Computed values

moganite (SiO2) (C2/c), Cr on Si's site by the study of a defect (r²SCAN, along one configuration coordinate) -> defect luminescence FWHM at 300 K 0.89 eV, Huang-Rhys factor of the defect 13.8
cubic strontium nitrate (Pa$\bar{3}$) by HSE06 -> calculated VBM–CBM gap 5.88 eV
(110)-oriented monoclinic RuGa$_{15}$Ge$_{4}$Sb$_{8}$Te$_{4}$ surface (Cm) by r²SCAN+rVV10 -> surface energy per unit area 0.75 J m⁻²
hexagonal Zr$_{2}$NiAs$_{2}$ (P6$_{3}$/mmc) by r2SCAN -> calculated density 7.41 g cm⁻³, ΔE vs. competing phases -32 meV per atom, cohesive energy of the solid 5.50 eV per atom, DOS at the Fermi level 0.16 per eV per atom
CrVW2O8 (C2/m) by r²SCAN+U -> calculated density 7.67 g cm⁻³, ΔE vs. competing phases -2 meV per atom
monoclinic MgScAlO$_{4}$ (P2$_{1}$/m) by r2SCAN -> shear modulus G 78 GPa, Young's modulus 202 GPa
tetragonal Mn$_{3}$Co$_{4}$Si (I4/mmm) by r2SCAN -> largest atomic magnetic moment 3.13 μB, spontaneous magnetization 1.70 T, absolute DOS spin polarization at E$_{F}$ 100 %, E(lowest non-FM order) − E(FM) 107 meV per magnetic atom
Ca4N2S (Cmcm) by r2SCAN -> shear modulus G 41 GPa, Young's modulus 104 GPa
GdCu5 (P6/mmm) by r2SCAN -> shear modulus G 46 GPa, Young's modulus 121 GPa
monoclinic Rb$_{2}$TiSi$_{6}$O$_{15}$ (Cc) by r2SCAN -> shear modulus G 40 GPa, Young's modulus 91 GPa
orthorhombic copper manganese arsenide (Pnma), interstitial Cu (Cu$_{\mathrm{i}}$) by r2SCAN -> volume change on inserting one Cu atom 17.5 Å^3, M$_{tot}$(host cell + one Cu atom) − M$_{tot}$(host cell) 0.14 μB
orthorhombic K$_{2}$CdO$_{2}$ (Pbcn) by a fit to the RPA's screening (on r²SCAN's bands) -> screening wavenumber 1.30 Å⁻¹
monoclinic PbBi$_{4}$Si$_{5}$O$_{18}$ (Pm) by r²SCANh -> mean atomic volume 14.4 Å³ per atom
orthorhombic lanthanum yttrium oxide (Pnma) by r2SCAN -> bulk modulus 144 GPa
monoclinic Na$_{3}$BN$_{2}$ (P2$_{1}$/c) by r²SCAN+rVV10 -> calculated density 2.22 g cm⁻³, ΔE vs. competing phases -149 meV per atom, cohesive energy of the solid 3.88 eV per atom [expt.: density 2.15 g/cm³ (monoclinic, X-ray density from lattice parameters)]
orthorhombic Hg$_{3}$Se$_{2}$S (Imm2) by PBEsol -> net magnetization 0.00 μB per atom
Ce3PI3 (I4132) by r2SCAN -> mean atomic volume 34.4 Å³ per atom
Fe64NiSi63 (Pm-3m) by PBEsol -> net magnetization 0.00 μB per atom
anhydrous copper nitroprusside (CuFe(NO)(CN)$_{5}$) by r²SCAN+rVV10 -> largest atomic magnetic moment 0.73 μB, spontaneous magnetization 0.00 T, E(lowest non-FM order) − E(FM) -1 meV per magnetic atom
MgS (F-43m) by derived from HSE06, and from the study of self-trapping (r²SCAN+rVV10, with the carrier's self-interaction removed), with any spin-orbit correction -> calculated E$_{g}$ (incl. any SOC shift) − STH level depth 3.78 eV
A7 phosphorus (R$\bar{3}$m) by vdW-DF3-opt2 -> calculated density 3.21 g cm⁻³, ΔE vs. competing phases 10 meV per atom, DOS at the Fermi level 0.15 per eV per atom [expt.: P (phase not stated): density 1.83 g/cm³ (293 K)]
rhombohedral CdGa$_{4}$Sb$_{4}$S (R3m) by r²SCAN+rVV10 -> calculated density 5.44 g cm⁻³, ΔE vs. competing phases 8 meV per atom, cohesive energy of the solid 3.09 eV per atom
SC16 gallium(III) arsenide by r²SCAN+rVV10 -> mean atomic volume 20.8 Å³ per atom [expt.: GaAs (F-43m): volume 22.59 Å³/atom (diffraction)]
SrRuO4 (I41/a), (213) surface by r2SCAN -> surface energy per unit area 0.59 J m⁻²
orthorhombic In$_{5}$As$_{3}$S$_{3}$ (Pmm2), carriers: electrons by HSE06 with spin-orbit coupling where it matters, over all directions -> average electron effective mass 0.13 mₑ
Ga3Al8BP12 (P1) by B3LYP -> formation energy per atom -0.76 eV per atom
monoclinic Ag$_{2}$MgGeO$_{4}$ (Pc) by HSE06 -> calculated lowest direct bandgap 2.30 eV
orthorhombic metaarsenous acid (Pna2$_{1}$) by r2SCAN -> high-frequency relative permittivity used in polaron modelling 2.74
VSb3C8N8H20F24 (P1) by r²SCAN+rVV10 -> calculated density 2.74 g cm⁻³, ΔE vs. competing phases 159 meV per atom, cohesive energy of the solid 4.15 eV per atom
monoclinic Zn$_{2}$Ta$_{2}$O$_{7}$ (C2/m) by r²SCAN+rVV10 -> electron DOS mass 1.48 mₑ, density of states effective mass of holes m$_{dh}$ 5.34 mₑ, minimum energy separation to the next conduction band for states near the CBM 0.90 eV, effective electron mass m$_{n}$* in the direction of lowest mass 0.86 mₑ, electron effective mass in the heaviest direction 3.54 mₑ, energy of the lowest opposite-spin conduction state above the conduction band minimum 0.00 eV
cubic Mg$_{3}$Hg$_{12}$WSe$_{16}$ (I$\bar{4}$3m) by r²SCAN+rVV10 -> mean atomic volume 28.6 Å³ per atom
orthorhombic LaCu (Pnma) by r2SCAN -> formation energy per atom -0.16 eV per atom